Computed values

Na3LiBe2F8 (P-3m1) | r2SCAN | ρ_calc 2.78 g/cm^3 | E_hull (compound itself excluded from the hull) 19 meV/atom | crystal binding energy relative to isolated atoms 4.64 eV atom⁻¹
RuBr2F2 (Cmmm) | r2SCAN+rVV10 | average volume per atom 19.5 Å³ per atom
RbCrO2 (I-42d) | r2SCAN | max. atomic moment 2.33 Bohr magnetons | saturation magnetization 0.53 T | E(lowest non-FM order) − E(FM) 46 meV per magnetic atom
BaSrInTaO6 (I-4) | r2SCAN | ρ_calc 7.37 g/cm^3 | E_hull (compound itself excluded from the hull) 14 meV/atom | crystal binding energy relative to isolated atoms 6.09 eV atom⁻¹
4H-BaSrMn2O6 | r2SCAN+U | formation energy per atom -2.54 eV atom⁻¹
RbAuSe (Cmcm) | r2SCAN+rVV10 | ρ_calc 6.37 g/cm^3 | E_hull (compound itself excluded from the hull) -47 meV/atom | crystal binding energy relative to isolated atoms 3.24 eV atom⁻¹
CsMgI3 (I4/mcm) | rev-vdW-DF2 | formation energy per atom -1.27 eV atom⁻¹
YbGa2 (Imma) | r2SCAN | average volume per atom 20.0 Å³ per atom [expt.: YbGa2 (P63/mmc): volume 20.60 Å³/atom (293 K, diffraction)]
rock-salt NaCl (Fm-3m) | PBE | average volume per atom 23.1 Å³ per atom [expt.: volume 22.43 Å³/atom (298 K, diffraction)]
LiLuAu2Cl6 (P-1) | r2SCAN | formation energy per atom -1.51 eV atom⁻¹
Sc10Mn3Co8Ga3 (R-3m) | r2SCAN | average volume per atom 15.5 Å³ per atom
OsNb4N3H2 (P-6m2), spin polarization neglected | r2SCAN | modulus of elasticity in shear 125 GPa | Young's modulus 328 GPa
KZn2As4 (I4/mmm) | r2SCAN | net magnetic moment μ 0.00 μB per atom
Cs3AgI4 (I-43m) | HSEsol | calculated smallest direct band-gap energy Eg,dir 4.07 eV | ρ_calc 4.66 g/cm^3
CaFeO2Cl (C2/m) | PBE | formation energy per atom -2.00 eV atom⁻¹
TiCoBe3 (P4/mmm) | r2SCAN | net magnetic moment μ 0.00 μB per atom